DFT results

* 2H-WTe2: CAM-B3LYP calculated minimum vertical band gap 3.799 eV
* SrPb3Ga4O10 in P1, triclinic: GW (G₀W₀@r²SCAN) calculated minimum vertical band gap 2.878 eV
* chalcopyrite CuGaSe2, ε_biax = +0.75% in the (110) plane: HSEsol calculated minimum vertical band gap 1.359 eV, total energy per atom referenced to zero strain 1.063 meV atom⁻¹, mean biaxial stress (tension positive) 0.645 GPa; vs experimental value: unstrained CuGaSe2 (I-42d): band gap 1.7 eV (experimental value quoted from Samanta)
* BaSb in P-62m: AK13 calculated minimum vertical band gap 1.169 eV
* Sb4S5 in P2_1, monoclinic, under 1 GPa: optB86b-vdW calculated minimum vertical band gap 1.382 eV
* RbKPdBr4 in Pmmm, orthorhombic: HSE06 calculated minimum vertical band gap 2.637 eV
* Ba4P2O in Cmce: HSE06 calculated minimum vertical band gap 1.622 eV
* Li3P in Pm-3n, cubic: LDA calculated minimum vertical band gap 1.031 eV
* YScIn2N4 in C2/m, monoclinic, ε_biax = +1.2% in the (001) plane: DD-PBE0 calculated minimum vertical band gap 2.768 eV
* orthorhombic LaTaO4, ε_biax = -1.2% in the (010) plane: HSE06 calculated minimum vertical band gap 5.120 eV
* Mo3WO12 in Cm, monoclinic, ε_biax = +2.4% in the (001) plane: PBEsol calculated minimum vertical band gap 1.544 eV
* Ba2HFI2 in P-4m2, tetragonal, uniaxial [110] strain of +0.8%: HSE06 calculated minimum vertical band gap 4.473 eV
* ScGe2NbO8 in I-4m2, tetragonal, constrained to the YGe2NbO8 lattice: v2-sregTM calculated minimum vertical band gap 3.193 eV
* NaInS2 in P-3m1, trigonal: HSE12 calculated minimum vertical band gap 3.425 eV
* Ba3Sb2O8 in R-3m, -1.2% biaxial strain in the (0001) plane: DSH calculated minimum vertical band gap 6.479 eV
* BaPb2SnTe4 in P2/m: DD-RSH-CAM calculated minimum vertical band gap 0.944 eV
* PbGeO4 in Pnc2, orthorhombic: r²SCAN calculated minimum vertical band gap 0.701 eV
* SnGeO4 in Pmmm, orthorhombic, uniaxial [100] strain of +3%: DD-r²SCANH calculated minimum vertical band gap 3.598 eV
* BaTiP2S8 in P-3, trigonal, ε_biax = +1.5% in the (0001) plane: DD-RSH-CAM calculated minimum vertical band gap 1.923 eV
* cubic BaF2, (001) plane strained biaxially by -3%, remaining dimensions unchanged: PBE0 calculated minimum vertical band gap 10.06 eV; vs experimental value: unstrained BaF2 (fluorite, Fm-3m): smallest direct gap 11.0 eV (single crystal, Γ15-Γ1 interband transition, above exciton peak, reflection spectra)
* Hf2N2S in Immm: LDA calculated minimum vertical band gap 1.932 eV
* SrMg2Ti2O7 in Imm2, orthorhombic, uniaxial [100] strain of -3%: HSE06 calculated minimum vertical band gap 4.740 eV
* CsKMg2As2 in P4mm, tetragonal, constrained to the CsKMg2P2 lattice: SCAN calculated minimum vertical band gap 1.793 eV
* In2AlN3 in P3m1, trigonal: LDA calculated minimum vertical band gap 0.342 eV